DFT results

TmZnSn2 [P4/nmm] | v2-sregTM | net spin moment: 0.35 μ_B/atom
MgGa2O4 [R3m] | PBEsol | εs: 10.7 [lab value: MgGa2O4 (alloy, Fd-3m): static permittivity 9.4 (microwave Hakki-Coleman resonator)]
Ta2Nb2CN3(11-20) surface [P-3m1], thickness t = 4.6 Å | PET-OMAD-S (machine-learned potential) | surface energy γ: 2.60 J/m²
Co2Pd3 [R-3m], neutral Co vacancy (VCo), supercell of 35 atoms, under palladium-rich conditions | MACE-MPA-0 (machine-learned potential) | E_f: 1.58 eV
GeS, substitutional Cu impurity at the Ge site (CuGe) in a sheet, sublattice concentration 1/16 | PBEsol (remark: doubtful) | work function Φ: 6.16 eV
Ru4PdSi5 [P4/mmm] | HSE06 | DOS within ~0.2 eV of EF: 0.141 states/eV per atom
V7Rh(100) surface [I4/mmm], thickness t = 8.4 Å | HSE06 | work function Φ: 4.74 eV
NbMnRuIr [F-43m], (110) surface, 4.4 Å film | r2SCAN | surface energy γ: 2.34 J/m²
HfTi2N3 [P-1], neutral interstitial H (H_i), 24-atom supercell | r2SCAN | DOS within ~0.4 eV of EF: 0.384 states/eV per atom
MgLaGa2Al [I-4m2], neutral antisite Mg on the Ga sublattice (MgGa), pure-element reservoirs, 25-atom supercell | PET-MAD-S 1.6 (machine-learned potential) | E_f: 1.28 eV
WMo3Se6Te2 [P-6m2], neutral antisite W on the Mo sublattice (WMo) (site 1 of 2), pure-element reservoirs, 36-atom supercell | OFR2 (remark: doubtful: it includes the strain energy of another functional's geometry) | E_f: 0.39 eV
AgCu3, (110) slab, approx. thickness: 8 Å, orientation: {100} (parent cubic basis), substitution: In for outermost Ag | SOGGA | work function Φ: 4.45 eV
Co2NiAg(100) surface [I4/mmm], thickness t = 7.1 Å | PBEsol | average nearest-neighbour interatomic distance: 2.406 angstrom | z_max − z_min of the slab's atomic positions: 6.069 angstrom | smallest interatomic separation: 2.313 angstrom
beta-As2Te3, substitutional Ca impurity at the Te site (CaTe) (6-fold site), sublattice concentration 1/21 | vdW-DF2 (remark: doubtful: it includes the strain energy of another functional's geometry) | substitutional energy: -2.35 eV
Mg3In2Ga, (010) slab, film thickness ca. 14 Å, Miller indices {110} in the underlying tetragonal lattice, Al substitution at the outermost Ga positions | HISS | work function Φ: 3.93 eV
La3AuAg3(100) surface [Imm2], thickness t = 9.3 Å | PBEsol | work function Φ: 3.24 eV